First-principles data

Formula  Space group  System  Functional  Result  lab value
Al5Mn2Mg  I4/mmm, No. 139  -  SevenNet-0 (machine-learned potential)  volume 15.0 Å³ per atom  -
PdCo2Ge2  P4/mbm  -  vdW-DF-cx  density of states within about 0.2 eV of the Fermi level 0.583 states/eV per atom  -
C22H18N4O6S2  P2_1/c, No. 14  +1.5% uniaxial strain parallel to [100]  HSE06+D3  volume 10.0 Å³ per atom  unstrained C22H18N4O6S2 (P21/c): volume 9.99 Å³/atom (123 K, diffraction)
rock-salt ScN  Fm-3m, No. 225  biaxial ε∥ = +0.75%, (110) plane  DFT-LDA  volume 11.0 Å³ per atom  unstrained ScN (Fm-3m): volume 11.39 Å³/atom (diffraction)
AgNbWO6  P-421m  -  DD-r²SCANH  onset of strong absorption (10 per μm) 4.496 eV; reflectance at 589 nm 15.51 %; refractive index at 589 nm 2.300; extinction coefficient at 589 nm 0.000; refractive index at 193 nm 2.214; extinction coefficient at 193 nm 1.249  -
InAlFe3Si3  P-1, No. 2  biaxial ε∥ = +2%, (001) plane  HSE  longest distance from Fe to its first shell of neighbours 2.877 Å; strain normal to the (001) plane -1.131 %  -
Mg2TeO5  Cmcm  -  r²SCAN  density 4.393 g/cm³; mean distance to the nearest neighbour 1.924 Å; lattice constant a 3.867 Å; lattice constant b 10.14 Å; lattice constant c 9.877 Å; mean distance from the Te site to its 6 nearest neighbours 1.926 Å  -
FeMoV2  Fm-3m, No. 225  -  HSE  lowest optical phonon at the zone centre (negative if imaginary) 236.6 cm⁻¹  -